Simulation summary

MACE-MPA-0+D3(BJ) (machine-learned potential) predicts that CsRbPb2Cl6 in P4/mmm (remark: without LO-TO splitting) has a highest zone-center phonon frequency of 268 cm⁻¹.

DFT-PBEsol gives trigonal GaAlP2 in #156 (ε_[11-20] = -3%, uniaxial) (remark: without LO-TO splitting) a highest zone-center phonon frequency of 446 cm⁻¹.

DFT (LDA) gives tetragonal Al2CoCu in #123 (ε_[110] = +1.6%, uniaxial) (remark: without LO-TO splitting) a highest zone-center phonon frequency of 388 cm⁻¹.

MS2 gives zinc blende SiSn (remark: without LO-TO splitting) a highest zone-center phonon frequency of 359 cm⁻¹.

rev-vdW-DF2 gives CdI2-type PtSe2 (ε_[0001] = -2%, uniaxial) (remark: without LO-TO splitting) a highest zone-center phonon frequency of 220 cm⁻¹.

DFT-PBE gives cubic SrTiO3 (+2% biaxial strain in (111), no Poisson relaxation) (remark: without LO-TO splitting) a highest zone-center phonon frequency of 481 cm⁻¹. In the lab, unstrained SrTiO3 (cubic perovskite, Pm-3m) shows a highest zone-centre phonon of 546.1 cm⁻¹ (single crystal, 300 K, FTIR reflectivity).

PET-MAD-S 1.6 (machine-learned potential) predicts that monoclinic Ta3VS10 in #8 (remark: without LO-TO splitting) has a highest zone-center phonon frequency of 473 cm⁻¹.

DFT-PBEsol predicts that ScIrSi3 in I4mm (remark: without LO-TO splitting) has a highest zone-center phonon frequency of 461 cm⁻¹.

DFT-PBEsol gives CuAu-ordered Ga2SbAs in #115 (-0.8% equibiaxial strain in (100)) (remark: without LO-TO splitting) a highest zone-center phonon frequency of 248 cm⁻¹.

PET-OMAD-S (machine-learned potential) gives orthorhombic Ag3Cu3Sn2 in #25 (remark: without LO-TO splitting) a highest zone-center phonon frequency of 192 cm⁻¹.

DFT-PBE gives rock salt CsH (remark: without LO-TO splitting) a highest zone-center phonon frequency of 354 cm⁻¹.

DFT (LDA) predicts that a sheet of GaTe (remark: without LO-TO splitting) has a highest zone-center phonon frequency of 295 cm⁻¹.

PET-MAD-S 1.6 (machine-learned potential) gives trigonal PbCdSSe in #156 (remark: without LO-TO splitting) a highest zone-center phonon frequency of 284 cm⁻¹.

MACE-MPA-0 (machine-learned potential) gives hexagonal La2O2S (+1.5% biaxial strain in (0001), no Poisson relaxation) (remark: without LO-TO splitting) a highest zone-center phonon frequency of 376 cm⁻¹.

DFT-PBE predicts that tetragonal MgSnZn2O4 in #111 (at 12 GPa) (remark: without LO-TO splitting) has a highest zone-center phonon frequency of 532 cm⁻¹.

SevenNet-l3i5 (machine-learned potential) predicts that monoclinic WMoRu3Co3 in #6 (remark: without LO-TO splitting) has a highest zone-center phonon frequency of 259 cm⁻¹.

PET-OMat-S (machine-learned potential) predicts that B2 VFe (remark: without LO-TO splitting) has a highest zone-center phonon frequency of 203 cm⁻¹.

AM05 gives CuAu-I ordered InGaAs2 (ε_[110] = -1.5%, uniaxial) (remark: without LO-TO splitting) a highest zone-center phonon frequency of 237 cm⁻¹.

DFT (LDA) predicts that 2H-TaS2 in P63/mmc (remark: without LO-TO splitting) has a highest zone-center phonon frequency of 403 cm⁻¹. As measured, it has a highest zone-centre phonon of 404 cm⁻¹ (2H, single crystal, 300 K, Raman spectroscopy).

SevenNet-l3i5 (machine-learned potential) predicts that monoclinic HfNbVSi6 in #3 (remark: without LO-TO splitting) has a highest zone-center phonon frequency of 409 cm⁻¹.

MACE-MPA-0 (machine-learned potential) predicts that monoclinic In2ScBN4 in #8 (remark: without LO-TO splitting) has a highest zone-center phonon frequency of 873 cm⁻¹.

MACE-MPA-0 (machine-learned potential) gives orthorhombic TiHf2NbSi8 in #25 (remark: without LO-TO splitting) a highest zone-center phonon frequency of 440 cm⁻¹.

DFT-PBEsol predicts that tetragonal CoRu in #129 (remark: without LO-TO splitting) has a highest zone-center phonon frequency of 252 cm⁻¹.

GFN1-xTB (tight binding) gives tetragonal Ga4Al3As6P in #119 (remark: without LO-TO splitting) a highest zone-center phonon frequency of 392 cm⁻¹.